Ge2SbAsSe2 (P3m1)
functional: r²SCAN
cell volume per atom: 25.6 Å³/atom

lithium tungsten oxide (LiWO$_{2}$) (C2/c)
functional: r2SCAN+U
cell volume per atom: 9.8 Å³/atom

lutetium platinum phosphide (LuPtP) (F$\bar{4}$3m)
functional: r2SCAN+rVV10
cell volume per atom: 18.7 Å³/atom

AgSi$_{2}$As$_{3}$ (Cmc2$_{1}$)
functional: HSE06+D3
cell volume per atom: 21.3 Å³/atom

intermetallic Ba$_{3}$CaMg$_{5}$Bi$_{6}$ (Cm)
functional: r²SCAN
cell volume per atom: 35.0 Å³/atom

KTl$_{3}$Te$_{2}$SeS (P2$_{1}$)
functional: r2SCAN+rVV10
cell volume per atom: 30.4 Å³/atom

orthorhombic iron cobalt germanide (FeCoGe4) (#65)
functional: r²SCAN
cell volume per atom: 16.6 Å³/atom

LiLa2O2(AsO4) (C2)
functional: r²SCAN
cell volume per atom: 14.0 Å³/atom

Lu2PtO2 (P-3m1)
functional: r2SCAN+rVV10
cell volume per atom: 15.7 Å³/atom

Sr2N (R-3m)
functional: r²SCAN
cell volume per atom: 29.8 Å³/atom

PbLaSn$_{2}$GeP$_{3}$S$_{12}$ (P1)
functional: SCAN
cell volume per atom: 23.9 Å³/atom

tellurium dioxide (P2$_{1}$2$_{1}$2$_{1}$)
functional: r2SCAN+rVV10
cell volume per atom: 15.1 Å³/atom
observed: volume 15.23 Å³/atom (diffraction)

TaWB2 (I41md)
functional: r²SCAN
cell volume per atom: 10.8 Å³/atom

Cu$_{2}$GeO$_{3}$ (C2/c)
functional: HSE06
cell volume per atom: 12.3 Å³/atom

intermetallic MnFeCo$_{2}$ (Fm$\bar{3}$m)
functional: r²SCAN
cell volume per atom: 11.5 Å³/atom

Cs$_{2}$Te$_{2}$S (Pnma)
functional: r²SCAN
cell volume per atom: 41.9 Å³/atom

Mg2HgCdS4 (Pmn21)
functional: r²SCAN
cell volume per atom: 24.1 Å³/atom

gold germanide (Au$_{4}$Ge$_{3}$) (I4$_{1}$/amd)
functional: r²SCAN
cell volume per atom: 20.3 Å³/atom

Tl$_{2}$Sb$_{2}$O(PO$_{4}$)$_{2}$ (P2$_{1}$2$_{1}$2)
functional: r²SCAN
cell volume per atom: 17.9 Å³/atom

RbNbTe2 (P63/mmc)
functional: r2SCAN+rVV10
cell volume per atom: 29.1 Å³/atom

Ba3ScTe5 (P63/mcm)
functional: r2SCAN+rVV10
cell volume per atom: 34.2 Å³/atom

L12 TiZn$_{3}$ (Pm$\bar{3}$m)
functional: r²SCAN
cell volume per atom: 14.6 Å³/atom
observed: volume 15.20 Å³/atom (diffraction)

scandium oxybromide (Pnma)
functional: r2SCAN+rVV10
cell volume per atom: 20.1 Å³/atom
observed: ScOBr (Pmmn): volume 20.36 Å³/atom (293 K, diffraction)

intermetallic Ti$_{3}$HgCd (I4mm)
functional: PBEsol
cell volume per atom: 17.7 Å³/atom